DFT results

Calculations on ordered Sn0.5Ge0.5 (P63mc, hexagonal) with r²SCAN yield a speed of sound (shear waves, polycrystal) of 2.553 km/s and a θD from the mean sound velocity of 274.9 K.
With HSE06, we obtain for YbMg2Bi2 (P-3m1, trigonal) (+1.2% (0001) biaxial strain) (remark: 4f levels left out) a computed bandgap of 0.75 eV. Experiment gives unstrained YbMg2Bi2 (P-3m1) a band gap of 0.2 eV (powder, thermal gap from Arrhenius fit of intrinsic resistivity).
Calculations on IrMoO5 (Amm2, orthorhombic) (-2.4% (001) biaxial strain) with PBEsol yield an atomic volume of 12.4 Å³/atom.
Calculations on CdScS2Cl (P2/m) with MACE-MPA-0 (machine-learned potential) yield a ΔEf of -1.16 eV per atom.
With r²SCAN, we obtain for antiperovskite Fe3NiN a total magnetic moment per atom of 1.79 Bohr magnetons per atom. In experiments on Fe3NiN (Pm-3m), the saturation moment per atom is 1.43 μB (powder).
Calculations on NiAs-type TiS (uniaxial strain ∥ [11-20]: +1.5%) with vdW-DF-C09 yield a lowest zone-center optical phonon frequency (negative if imaginary) of 246.4 cm-1.
With PBE, we obtain for fluorite-type CoSi2 (Fm-3m, cubic) (uniaxial strain ∥ [110]: +1.5%) a N(E) within ~0.2 eV of EF of 0.334 states/eV per atom and an average vF of 7.527 10⁵ m/s.
With SevenNet-l3i5 (machine-learned potential), we obtain for InHF2 (P4/mmm, tetragonal) a ΔEf of -1.59 eV per atom.
Calculations on HfFe (P-6m2, hexagonal) with MACE-MPA-0 (machine-learned potential) yield a ΔEf of 0.18 eV per atom.
With PBE, we obtain for SnC2Si9 (P3) (+2% biaxial strain in the (0001) plane, other dimensions held) a harmonic mean of the directional hole effective masses of 0.333 m₀, an E_strain of 11.56 meV/atom and an average in-plane stress (tensile positive) of 5.147 GPa.
With PET-OMAD-S (machine-learned potential), we obtain for Sc5InN6 (C2/m, monoclinic) (remark: without LO-TO splitting) a top zone-centre optical mode of 639 cm-1.
With PBEsol, we obtain for K2NaAsCl6 (Fm-3m) (at 1 GPa) an atomic volume of 25.9 Å³/atom.
Calculations on B20 RuSi with HSE06 yield a computed smallest direct gap of 0.955 eV. Experimentally, it has a band gap of 0.26 eV (electrical transport).
With PBEsol, we obtain for Cu2SiP2 (Pmmm, orthorhombic) a N(E) within ~0.2 eV of EF of 0.406 states/eV per atom.
With PBE, we obtain for TiV4Si3 (I4/mcm) (+3% biaxial strain in the (001) plane) a lattice strain perpendicular to the (001) planes of -1.644 %.
With PBE, we obtain for BAlN2 (C2) (remark: doubtful: it includes the strain energy of another functional's geometry) a ΔEf of -1.06 eV per atom.